PuRh3 (R-3m)
functional: r²SCAN
remark: doubtful: a missing or small moment may come from starting with too little spin, or none
atomic volume: 15.6 Å³ per atom
observed: PuRh3 (Pm-3m): volume = 16.11 Å³/atom (diffraction)

CaLa2Ag3Au3 (P-62m)
functional: r²SCAN
atomic volume: 24.1 Å³ per atom

BaSrRhH₅ (Imm2, #44)
functional: HSE
atomic volume: 15.0 Å³ per atom

Co₃Ag₃Cu (R3m, #160)
functional: GGA-PBEsol
atomic volume: 13.4 Å³ per atom

Sc2Sb2Se3S3 (Pm)
functional: PET-OMat-S+D3(BJ) (machine-learned potential)
atomic volume: 24.1 Å³ per atom

Ti₃MoCo₂SiGe₂ (Pm, #6)
functional: r²SCAN
atomic volume: 14.0 Å³ per atom

Cd₄ZnS₄Se (R3m, #160)
functional: GGA-PBEsol
atomic volume: 24.2 Å³ per atom

Al2S2Se (C2/m)
functional: PET-MAD-S 1.6+D3(BJ) (machine-learned potential)
atomic volume: 21.0 Å³ per atom

La₄Y₄BiSb₃ (I4mm, #107)
functional: SevenNet-l3i5 (machine-learned potential)
atomic volume: 31.3 Å³ per atom

magnesium germanium phosphide (Fdd2, #43)
functional: DFT-LDA
atomic volume: 21.5 Å³ per atom

TiAgAl₅ (Cm, #8)
functional: HSEsol
atomic volume: 16.3 Å³ per atom

Sc₄HfPd₅ (P4/mmm, #123)
functional: PET-OMat-S (machine-learned potential)
atomic volume: 18.4 Å³ per atom

Na₃LiTi₄Ir₄Sn₄ (P4̄3m, #215)
functional: r²SCAN
atomic volume: 16.4 Å³ per atom

Hf₂Nb₃MoN₆ (Amm2, #38)
functional: PET-OMAD-S (machine-learned potential)
atomic volume: 10.6 Å³ per atom

MgZrSe₂ (P6₃/mmc, #194)
functional: r²SCAN
atomic volume: 20.3 Å³ per atom

Lu3TeSe2H3 (R32)
functional: PBEsol+D3(BJ)
atomic volume: 15.2 Å³ per atom

ordered Zn₀.₂₅Cd₀.₇₅Se₂ (R3̄, #148)
functional: DFT-LDA
atomic volume: 22.5 Å³ per atom

Zr3Si2Ge (C2/c)
functional: r²SCAN
atomic volume: 18.0 Å³ per atom

NaGaPH (Cmc2₁, #36)
functional: r²SCAN
atomic volume: 17.0 Å³ per atom

Li₂AlGaSe₄ (Pc, #7)
functional: GGA-PBEsol
atomic volume: 23.2 Å³ per atom

Mg₃CdHgSeTe₄ (Cm, #8)
functional: GGA-PBEsol
atomic volume: 32.3 Å³ per atom

silver(I) nitrate (P2₁2₁2, #18)
functional: r²SCAN
atomic volume: 13.0 Å³ per atom
observed: AgNO3 (Pbca): volume = 12.97 Å³/atom (diffraction)

InSb3STe5 (Cm)
functional: rVV10
atomic volume: 32.4 Å³ per atom

ordered Al₀.₅In₀.₅N (Cmmm, #65)
functional: vdW-DF-cx
atomic volume: 13.7 Å³ per atom

MgLaCuZn (F4̄3m, #216)
functional: r²SCAN
atomic volume: 21.1 Å³ per atom

LaPd₆Sb (P4/mmm, #123)
functional: r²SCAN
atomic volume: 17.4 Å³ per atom

ordered MgIn₀.₇₅Al₀.₂₅ (P4/mmm, #123)
functional: GGA-PBEsol
atomic volume: 21.6 Å³ per atom

Fe₂PdMn₆ (C2/m, #12)
functional: r²SCAN
remark: not the ground state; doubtful
atomic volume: 13.8 Å³ per atom

Sn₄Hg₂S₃Te₃ (Pm, #6)
functional: PET-MAD-S 1.6 (machine-learned potential)
atomic volume: 30.1 Å³ per atom

Ag2Sb2SeS5 (Cm)
functional: PET-OMat-S (machine-learned potential)
atomic volume: 25.6 Å³ per atom

Ta3Nb3PdPt (R3)
functional: r²SCAN
atomic volume: 17.3 Å³ per atom

MgYAgAu (I4/mmm, #139)
functional: HSE12s
atomic volume: 21.1 Å³ per atom